First-principles data

Formula; Space group; Case; Method; Remark; Highest zone-center phonon frequency [cm⁻¹]; expt.
BiTeF; P63mc; -1% biaxial strain in the (0001) plane; PBEsol; without LO-TO splitting; 217; -
zinc-blende CoN; -; -4.5% uniaxial strain along [110], other dimensions held; PBEsol; without LO-TO splitting; 696; -
ordered Ga0.8Al0.2As0.6Sb0.4; R3m, no. 160; -1.2% biaxial strain in the (10-10) plane; r2SCAN; without LO-TO splitting; 371; -
wurtzite GaP; P63mc; +1.5% biaxial strain in the (11-20) plane; r2SCAN; without LO-TO splitting; 361; unstrained GaP (zinc blende, F-43m): highest zone-centre phonon 367.3 cm⁻¹ (300 K, Raman scattering)
Sr2CuO4; I4/mmm, no. 139; -; HSE06; without LO-TO splitting; 533; -
TiSe; P63/mmc, no. 194; +1% uniaxial strain along [0001], other dimensions held; PET-OMAD-S (machine-learned potential); without LO-TO splitting; 276; -
V4Ni; C2/m, no. 12; -3% biaxial strain in the (001) plane; MEAM (force field); without LO-TO splitting; 347; -
ordered Ca2Sb0.5As0.5; P4/mmm, no. 123; -; PBEsol; without LO-TO splitting; 209; -
FeB; P-6m2, no. 187; +0.75% biaxial strain in the (11-20) plane; PET-OMAD-S (machine-learned potential); without LO-TO splitting; 652; -
In3BNSb3; R3m, no. 160; -; PET-OMat-S (machine-learned potential); without LO-TO splitting; 494; -
Rb2CdF4; I4/mmm, no. 139; +0.8% biaxial strain in the (001) plane; PBEsol; without LO-TO splitting; 388; -
BaSr4N2S2; C2/m, no. 12; -; PBEsol; without LO-TO splitting; 376; -
MgZn6In; P-6m2, no. 187; -; PBEsol; without LO-TO splitting; 254; -
Ti2Se; P63/mmc; -3.6% biaxial strain in the (0001) plane; PBEsol; without LO-TO splitting; 335; -
HfRhCuSi2; I-4m2, no. 119; -; MACE-MPA-0 (machine-learned potential); without LO-TO splitting; 475; -
Ag2CdGeS4; I-42m, no. 121; -; r2SCAN; without LO-TO splitting; 372; -